TiPt2S2Se4 (space group P3m1, trigonal) (P = 1 GPa) was studied in rVV10, where its cell volume per atom equals 21 Å^3/atom.
σ-Ta2Al (space group P42/mnm) was studied in EAM (force field), where its cell volume per atom equals 18 Å^3/atom.
boron carbide (B13C2) was studied in HSE06, where its cell volume per atom equals 7 Å^3/atom.
Hg2Cd4S3Se3 (space group P3m1) (+0.8% biaxial strain in the (0001) plane) was studied in HSE06, where its cell volume per atom equals 28 Å^3/atom.
Experiment gives unstrained NiTiO3 (R-3) a volume of 10.11 Å³/atom (diffraction). Within r2SCAN, nickel titanium oxide (NiTiO3) (space group R32, rhombohedral) (-4.5% (0001) biaxial strain) (remark: not the ground state) is found to have a cell volume per atom of 9 Å^3/atom.
Hg3Be2S5 (space group R3m) (-2% uniaxial strain along [0001]) was studied in PET-OMat-S (machine-learned potential), where its cell volume per atom equals 21 Å^3/atom.
Within PBEsol, Sc4ZrCd5 (space group P4/mmm, tetragonal) is found to have a cell volume per atom of 21 Å^3/atom.
Cu2SnBi (space group P-3m1, trigonal) (P-3m1-type order, 25% pairs of dissimilar atoms) was studied in PBEsol, where its cell volume per atom equals 20 Å^3/atom.
Within r2SCAN+rVV10, Ta6CrMo5 (space group Immm, orthorhombic) is found to have a cell volume per atom of 16 Å^3/atom.
MoRh (space group P4/mmm, tetragonal) (-1.6% (001) biaxial strain) was studied in OFR2, where its cell volume per atom equals 14 Å^3/atom.
NaCaLuH6 (space group P-6, hexagonal) was studied in HSE06, where its cell volume per atom equals 11 Å^3/atom.
PtCoCu6 (space group P4/mmm, tetragonal) (+2.4% (001) biaxial strain) was studied in PBEsol, where its cell volume per atom equals 12 Å^3/atom.
C2Cl4N3P (space group Cmcm) (-1.5% biaxial strain in the (010) plane) was studied in r2SCAN+D3(BJ), where its cell volume per atom equals 19 Å^3/atom.
Ba3Mg3In2Ga (space group P-62m) was studied in SevenNet-0 (machine-learned potential), where its cell volume per atom equals 33 Å^3/atom.
ordered Hf0.5Zr0.5N (space group R-3m, rhombohedral) was studied in PET-MAD-S 1.6 (machine-learned potential), where its cell volume per atom equals 12 Å^3/atom.
ordered Cd0.875Mg0.125Se0.125Te0.875 (space group R3m, rhombohedral) was studied in r2SCAN, where its cell volume per atom equals 34 Å^3/atom.
Nb3B2 (space group P4/mbm) was studied in LDA, where its cell volume per atom equals 12 Å^3/atom.
Within PBEsol, InGa3Al2As2Sb4 (space group P1, triclinic) is found to have a cell volume per atom of 28 Å^3/atom.
Within PET-OMat-S (machine-learned potential), InSbSe2 (space group P4/mmm, tetragonal) is found to have a cell volume per atom of 27 Å^3/atom.
Ba3ZnTaNbO9 (space group P3m1) was studied in HSE06, where its cell volume per atom equals 14 Å^3/atom.
When ZnS (8-layer polytype, P63mc) is measured, the volume is 19.71 Å³/atom (diffraction). 6H-zinc(II) sulfide was studied in r2SCAN, where its cell volume per atom equals 20 Å^3/atom.
Within MACE-MPA-0 (machine-learned potential), MnFe6 (space group C2/m) (+2% uniaxial strain along [010]) (remark: not the ground state) is found to have a cell volume per atom of 11 Å^3/atom.
Measurements on Ca3SnO (Pm-3m) find a volume of 22.59 Å³/atom (diffraction). Within SevenNet-l3i5 (machine-learned potential), antiperovskite Ca3SnO is found to have a cell volume per atom of 23 Å^3/atom.
Within HSE06, In3GaAl3P7 (space group R3m, rhombohedral) (-1% (0001) biaxial strain) is found to have a cell volume per atom of 22 Å^3/atom.